DFT results

GGA-PBE run on As1 Li1 Mn1 (100) (space group #129), 5.7 Å thick (remark: not the ground state) finished: max. atomic spin moment ms = 2.859 Bohr magnetons
GGA-PBEsol run on rock-salt europium monoxide (110), 7.0 Å thick finished: max. atomic spin moment ms = 6.536 Bohr magnetons
GGA-PBE run on MnO (manganese(II) oxide) (space group #166) finished: max. atomic spin moment ms = 4.650 Bohr magnetons [measured: ordered moment 4.7 μB (NaCl type, rhombohedrally distorted, for Mn)]
r²SCAN run on Bi1 Br2 P2 V1 (space group #6), two-dimensional crystal, number of layers: 1 finished: max. atomic spin moment ms = 0.744 Bohr magnetons
GGA-PBE run on Cr1 Ge1 Te3, two-dimensional crystal finished: max. atomic spin moment ms = 3.068 Bohr magnetons
PBEsol0 run on As2 Cu1 O8 Zn2 (001) (space group #2), 6.3 Å thick finished: max. atomic spin moment ms = 0.743 Bohr magnetons
GGA-PBEsol run on ordered RbCl0.5I0.5 (space group #123), substitutional sulfur impurity at the chlorine site (S_Cl), 1/8 substitution (remark: doubtful) finished: max. atomic spin moment ms = 0.390 Bohr magnetons
r²SCAN run on Ge1 N4 Si2 (space group #11), neutral vacant silicon site (Va_Si) (site 2 of 2), supercell size: 28 atoms (remark: doubtful) finished: max. atomic spin moment ms = 0.661 Bohr magnetons
r²SCAN run on Co1 Cs4 Mn1 S4 (space group #23) finished: max. atomic spin moment ms = 4.226 Bohr magnetons
GGA-PBE run on calcite-type aluminum orthoborate (space group #167), substitutional tin impurity at the aluminum site (Sn_Al), 1/8 substitution (remark: doubtful) finished: max. atomic spin moment ms = 0.422 Bohr magnetons
r²SCAN run on spinel cobalt chromite (remark: doubtful: the run may have ended in a false, metastable or unconverged electronic or spin state) finished: max. atomic spin moment ms = 2.894 Bohr magnetons
GGA-PBE run on ordered TiTa0.5Nb0.5O4 (space group #21) finished: max. atomic spin moment ms = 0.531 Bohr magnetons
rev-vdW-DF2 run on Ag2 Cl6 Re1 (space group #148), two-dimensional crystal, 2-layer finished: max. atomic spin moment ms = 2.271 Bohr magnetons
HSE run on Nb4 Se8 V1 (space group #194) finished: max. atomic spin moment ms = 1.833 Bohr magnetons
r²SCAN run on MoPO5 (space group P4/n) finished: max. atomic spin moment ms = 0.872 Bohr magnetons
HSEsol run on CdCl2-type manganese(II) chloride, two-dimensional crystal, 3-layer (remark: not the ground state) finished: max. atomic spin moment ms = 4.555 Bohr magnetons
r²SCAN run on Li2FeCoO4 (space group R-3m) finished: max. atomic spin moment ms = 3.850 Bohr magnetons
HSE run on beta-Mn2V2O7 (space group C2/m) (remark: not the ground state) finished: max. atomic spin moment ms = 4.068 Bohr magnetons [measured: Mn2V2O7 (alpha, triclinic, P-1): ordered moment 5.19 μB (single crystal, for Mn, 4 K, single-crystal neutron diffraction refinement)]
r²SCAN run on ordered AlP0.75As0.25 (space group #160), neutral vacant arsenic site (Va_As), supercell size: 32 atoms finished: max. atomic spin moment ms = 0.063 Bohr magnetons
GGA-PBE run on Al1 O3 Ti1 (11-20) (space group #148), 9.9 Å thick finished: max. atomic spin moment ms = 0.830 Bohr magnetons
HSEsol run on TiMo3C4 (space group P-6m2) finished: max. atomic spin moment ms = 0.451 Bohr magnetons
RPBE+U run on GdLuO3 (space group Pnma) finished: max. atomic spin moment ms = 6.837 Bohr magnetons
GGA-PBEsol run on Cr4O4BrCl3, sheet finished: max. atomic spin moment ms = 2.378 Bohr magnetons, ΔE_mix vs. isostructural 2D CrOBr and 2D CrOCl = -0.539 meV/atom
GGA-PBEsol run on ordered Ba0.5Sr0.5TiO3 (space group #38), substitutional nitrogen impurity at the oxygen site (N_O) (site 4 of 4), doped with 8.33% nitrogen (remark: doubtful) finished: max. atomic spin moment ms = 0.458 Bohr magnetons